Computed values

compound  symmetry  case  functional  result  expt.
TiMnO₃  R3c, rhombohedral  at a pressure of 7.5 GPa  DFT-HSE06  calculated smallest direct gap 3.040 eV; largest spin moment on one atom 4.090 μB  TiMnO3 (R3c) at ambient pressure: ordered moment 3.9 μB (for Mn, 2 K, neutron diffraction)
GaAl₃N₂As₂  Cm, monoclinic  biaxially strained by -1% in the (010) plane  TASK  calculated smallest direct gap 1.132 eV  -
RbLi₂BrCl₂  Immm, orthorhombic  -  TASK  calculated smallest direct gap 8.230 eV  -
C5H4O3  P21/c  -  HSE06+D3  calculated smallest direct gap 4.722 eV  -
VPO5  P42/mbc  -1% uniaxial strain along [001]  GW (G₀W₀@r²SCAN)  calculated smallest direct gap 4.004 eV  -
C₆H₈Al₂O₄  P1̄, triclinic  -  GW (G₀W₀@HSE06)  calculated smallest direct gap 5.943 eV  -
Zr2NiS4  Cm  -  PBE0  calculated smallest direct gap 1.413 eV  -
Cs₆TeSO₈F₂  F4̄3m, cubic  -  DFT-HSE06  calculated smallest direct gap 4.161 eV  -
C₄H₁₀N₄O₂  P2₁/c, monoclinic  -  HSE06+D3  calculated smallest direct gap 5.904 eV; hole mass (harmonic mean over directions) 4.991 m_e  -
BaSrAu2O8  P1  -  DFT-PBEsol  calculated smallest direct gap 0.872 eV  -
LaSrO₂Br  I4mm, tetragonal  -  DFT-HSE06  calculated smallest direct gap 4.515 eV  -
C₄H₄S₂  P2₁, monoclinic  -  r²SCAN0  calculated smallest direct gap 3.788 eV  -
TeP₂O₆F₂  P3̄, trigonal  biaxially strained by +1% in the (0001) plane  HSE12s  calculated smallest direct gap 5.155 eV  -
zinc-blende CdS  F4̄3m, cubic  [110]–[001] shear strain: +0.75%  r²SCAN+D4  calculated smallest direct gap 1.554 eV  unstrained CdS (sphalerite, F-43m): band gap 2.42 eV (298 K)
α-GeSe  Pnma  +0.75% uniaxial strain along [010]  DFT-r2SCAN  calculated smallest direct gap 1.081 eV  unstrained GeSe (Pnma): smallest direct gap 1.15 eV (single crystal, room-temperature absorption)
MgPb₃S₂SeTe  I4mm, tetragonal  uniaxial ε_[110] = +1.6%, ε_⊥ = 0  DFT-HSE06  calculated smallest direct gap 1.291 eV; median energy of the optical transitions 3.605 eV  -